Computed values

Compound	Space group	Case	Theory	Remark	Result	experiment
SnGe9Si6	P3m1	-2.4% biaxial strain in the (0001) plane	GGA-PBE	-	length of lattice vector a 3.927 Å; lattice parameter c 26.72 Å; crystallographic density D_x 4.378 g/cc; ⟨d_NN⟩ 2.422 Å; minimum first-shell coordination distance d_min of Sn 2.546 Å; longest Sn–X distance (X = first-shell neighbor) 2.617 Å	-
Pt2GeSi	P21/m	-	GGA-PBEsol	-	length of lattice vector a 5.662 Å; b lattice parameter 3.651 Å; lattice parameter c 6.032 Å; crystallographic density D_x 13.07 g/cc; ⟨d_NN⟩ 2.445 Å; lattice angle β of the conventional cell 90.31 degrees	-
Cu6NiO4	P21212	-	PBE+U	-	length of lattice vector a 6.730 Å; b lattice parameter 7.241 Å; lattice parameter c 5.485 Å	-
Cr3Fe3GaBi	Pm	-3% uniaxial strain along [100]	GGA-PBEsol	doubtful	length of lattice vector a 5.146 Å; b lattice parameter 4.154 Å; lattice parameter c 5.352 Å; crystallographic density D_x 9.548 g/cc; ⟨d_NN⟩ 2.421 Å; minimum first-shell coordination distance d_min of Fe 2.280 Å	-
K2Ti7Mn2O19	C2/m	-	PBE+U	-	length of lattice vector a 12.52 Å; b lattice parameter 3.839 Å; lattice parameter c 15.70 Å; lattice angle β of the conventional cell 104.0 degrees	-
Li2SiO3	Cmc21	-	DFT-LDA	-	length of lattice vector a 9.254 Å; b lattice parameter 5.292 Å; lattice parameter c 4.612 Å; crystallographic density D_x 2.646 g/cc; ⟨d_NN⟩ 1.708 Å; minimum first-shell coordination distance d_min of Li 1.889 Å	a = 9.36, b = 5.395, c = 4.675 Å (diffraction, on the paper's own axes), density 2.48 g/cm³
SnFeGe	Ima2	spins ferromagnetic	GGA-PBEsol	-	length of lattice vector a 5.061 Å; b lattice parameter 6.179 Å; lattice parameter c 6.149 Å; crystallographic density D_x 8.539 g/cc; ⟨d_NN⟩ 2.587 Å	-
ZnAl2O4 spinel	-	-	DFT-LDA	-	length of lattice vector a 8.025 Å; crystallographic density D_x 4.712 g/cc; ⟨d_NN⟩ 1.906 Å	a = 8.085 Å (diffraction), density 4.55 g/cm³ (gahnite, specific gravity of mineral)
Sc3BiO6	R3	+1.5% uniaxial strain along [0001]	GGA-PBEsol	-	length of lattice vector a 5.479 Å; lattice parameter c 14.57 Å; crystallographic density D_x 5.785 g/cc; ⟨d_NN⟩ 2.093 Å; minimum first-shell coordination distance d_min of Sc 2.039 Å; longest Sc–X distance (X = first-shell neighbor) 2.205 Å	-
BaCaTi2O6	P4mm	+3% biaxial strain in the (001) plane	GGA-PBE	-	length of lattice vector a 4.008 Å; lattice parameter c 7.959 Å; crystallographic density D_x 4.794 g/cc; ⟨d_NN⟩ 2.080 Å; minimum first-shell coordination distance d_min of Ba 2.812 Å; longest Ba–X distance (X = first-shell neighbor) 2.840 Å	-
NbRu2Al	Fm-3m	-	GGA-PBEsol	-	length of lattice vector a 6.122 Å; crystallographic density D_x 9.322 g/cc; ⟨d_NN⟩ 2.651 Å	a = 6.135 Å (diffraction)
NiSe	P42/mmc	-3% uniaxial strain along [001]	r2SCAN meta-GGA	-	length of lattice vector a 3.542 Å; lattice parameter c 5.887 Å; crystallographic density D_x 6.190 g/cc; ⟨d_NN⟩ 2.303 Å; minimum first-shell coordination distance d_min of Ni 2.303 Å; longest Ni–X distance (X = first-shell neighbor) 2.303 Å	unstrained NiSe (phase not stated): density 7.2 g/cm³ (300 K)
LaAg2	Imma	+1% biaxial strain in the (010) plane	GGA-PBEsol	-	length of lattice vector a 4.840 Å; b lattice parameter 7.051 Å; lattice parameter c 8.213 Å; crystallographic density D_x 8.405 g/cc; ⟨d_NN⟩ 2.926 Å; minimum first-shell coordination distance d_min of La 3.207 Å	-
InGa5N6	P3m1	+1.5% biaxial strain in the (0001) plane	r2SCAN meta-GGA	-	length of lattice vector a 3.292 Å; lattice parameter c 15.81 Å; crystallographic density D_x 6.123 g/cc; ⟨d_NN⟩ 1.966 Å; minimum first-shell coordination distance d_min of In 2.084 Å; longest In–X distance (X = first-shell neighbor) 2.186 Å	-
YLuSi2O7	C2	-	r2SCAN meta-GGA	-	length of lattice vector a 6.829 Å; b lattice parameter 8.915 Å; lattice parameter c 4.733 Å; crystallographic density D_x 5.088 g/cc; ⟨d_NN⟩ 1.737 Å	-
NbWO4	Cmmm	+2.4% biaxial strain in the (001) plane	GGA-PBEsol	-	length of lattice vector a 7.156 Å; b lattice parameter 7.209 Å; lattice parameter c 2.721 Å; crystallographic density D_x 8.062 g/cc; ⟨d_NN⟩ 2.023 Å; minimum first-shell coordination distance d_min of W 1.990 Å	-
Zr4C3N	Pm-3m	-	GGA-PBEsol	-	length of lattice vector a 4.643 Å; crystallographic density D_x 6.883 g/cc; ⟨d_NN⟩ 2.322 Å	-
Ba2HfReO6	P4/mmm	-	GGA-PBE	-	length of lattice vector a 4.109 Å; lattice parameter c 8.349 Å; crystallographic density D_x 8.664 g/cc; ⟨d_NN⟩ 2.224 Å; minimum first-shell coordination distance d_min of O 2.053 Å; longest O–X distance (X = first-shell neighbor) 2.122 Å	-
InGaPSb	P3m1	at 3 GPa	GGA-PBEsol	-	length of lattice vector a 4.154 Å; lattice parameter c 6.852 Å; crystallographic density D_x 5.468 g/cc; ⟨d_NN⟩ 2.445 Å; minimum first-shell coordination distance d_min of In 2.532 Å; longest In–X distance (X = first-shell neighbor) 2.769 Å	-
La2TiRuO6	P4/mmm	-	GGA-PBEsol	-	length of lattice vector a 3.946 Å; lattice parameter c 7.718 Å; crystallographic density D_x 7.224 g/cc; ⟨d_NN⟩ 2.089 Å	-
Se	P3121	+1.5% biaxial strain in the (0001) plane	PBE+D3(BJ)	-	length of lattice vector a 4.120 Å; lattice parameter c 5.096 Å; crystallographic density D_x 5.250 g/cc; ⟨d_NN⟩ 2.437 Å; minimum first-shell coordination distance d_min of Se 2.437 Å; longest Se–X distance (X = first-shell neighbor) 2.437 Å	unstrained Se (gray hexagonal, P3121): a = 4.366, c = 4.954 Å; unstrained Se (grey, P3121): density 4810 kg/m³, or 4.81 g/cm³
Pb4SnS5	R-3m	-	GGA-PBEsol	-	length of lattice vector a 4.150 Å; lattice parameter c 50.84 Å; crystallographic density D_x 7.276 g/cc; ⟨d_NN⟩ 2.927 Å	-
Sc5AlN6	C2/m	+2% biaxial strain in the (001) plane	GGA-PBE	-	length of lattice vector a 10.12 Å; b lattice parameter 4.559 Å; lattice parameter c 6.251 Å; crystallographic density D_x 4.096 g/cc; ⟨d_NN⟩ 2.181 Å; minimum first-shell coordination distance d_min of Sc 2.187 Å	-
Mo3ReS8	P-6m2	at 1.5 GPa	PBE+D3(BJ)	-	length of lattice vector a 3.131 Å; lattice parameter c 23.62 Å; crystallographic density D_x 6.049 g/cc; ⟨d_NN⟩ 2.394 Å	-